First-principles data

With PBEsol+D3(BJ), we obtain for BaCu3O4 (space group Cmmm) (+2% (010) biaxial strain) a net magnetization of 0.06 μB per atom.
With DFT-PBEsol, we obtain for FeIr5 (space group Cmmm) (uniaxially strained by +2.4% along [100]) a net magnetization of 0.00 μB per atom.
With AM05, we obtain for Fe2MgO3 (space group C2/m) (at p = 1.5 GPa) (remark: not the ground state) a net magnetization of 0.00 μB per atom.
With DFT-r2SCAN, we obtain for ordered GdAs0.2Sb0.8 (space group I4/mmm) (lattice parameters set to Y5AsSb4 values) a net magnetization of 3.50 μB per atom.
Calculations on Ba2IrNiO6 (space group Fm-3m) with DFT-PBEsol yield a net magnetization of 0.49 μB per atom.
With DFT-r2SCAN, we obtain for BiCrCuO6Sc (space group Cm) a net magnetization of 0.30 μB per atom.
Calculations on Hf2MoSe8Zr (space group C2/m) with rVV10 (remark: not the ground state; doubtful: two programs disagree under rVV10) yield a net magnetization of 0.17 μB per atom.
With r2SCAN+SOC, we obtain for Au2Ir (space group I4/mmm) a net magnetization of 0.20 μB per atom.
With rSCAN, we obtain for B2 MnNi (uniaxially strained by +0.8% along [110]) a net magnetization of 2.40 μB per atom.
With r2SCAN+rVV10, we obtain for Co3NbTi4 (space group P4/mmm) a net magnetization of 0.32 μB per atom.
With r2SCAN+SOC, we obtain for NiRu (space group Pm-3m) (on the lattice of NiMn) a net magnetization of 0.01 μB per atom.
With DFT-PBEsol, we obtain for DyRuAsO (space group P4/nmm) a net magnetization of 1.22 μB per atom.
Calculations on Br4LiNi (space group I-4) with r2SCAN0 (remark: not the ground state) yield a net magnetization of 0.50 μB per atom.
With DFT-r2SCAN, we obtain for TaCo2 (space group P-1) (remark: doubtful: the cell isn't fully relaxed) a net magnetization of 0.41 μB per atom.
With DFT-PBEsol, we obtain for InMnPtRh (space group F-43m) a net magnetization of 1.15 μB per atom.
Experimentally, Lu2O7V2 (Fd-3m) has a net moment of 0.176 μB/atom (at 5 K, by magnetisation measurements, on a polycrystal). Calculations on pyrochlore Lu2O7V2 (at p = 12 GPa) with DFT-HSE06 yield a net magnetization of 0.18 μB per atom.